Crystal  Symmetry  Case  Method  Remark  Result  lab value
PdPtYLa  Amm2, orthorhombic  -  PBEsol  -  frequency of the lowest Γ-point optical mode (negative values denote imaginary frequencies) 69.38 1/cm; electron-phonon coupling parameter 0.325; electron mean free path λ (300 K) 7.052 nm  -
Pb2SnSTe2  P3m1  +0.8% biaxial strain in the (0001) plane  PBEsol  -  E_strained − E_unstrained 0.820 meV/atom; ⟨σ∥⟩ (tension positive) 0.546 GPa  -
TaIrSn  F-43m  -  AK13  doubtful  harmonic mean of the directional hole effective masses 0.737 m0  -
GaNbO4  F-43m  +1.5% uniaxial strain along [110]  r2SCAN  -  mean electronic dielectric constant ε∞ 2.352; static refractive index n(0) averaged over directions 1.534  -
TlLiS  P4/nmm, tetragonal  -  r²SCAN+rVV10  -  electron effective mass m* 0.27 m0  -
cubic indium nitride  -  5 GPa  HSE06  -  atomic volume 15.0 Å^3/atom  InN (P63mc) at ambient pressure: volume = 15.39 Å³/atom (diffraction)
D1a Ni4W  -  uniaxially strained by +2.4% along [110], zero transverse strain  PBEsol  -  density of states within about 0.2 eV of the Fermi energy 0.943 states/eV per atom; E_strained − E_unstrained 7.853 meV/atom; σ (uniaxial, tension positive) 9.000 GPa  -
AgNiZr2  Fm-3m, cubic  -  HSE06  -  calculated E_gap 0.00 eV  -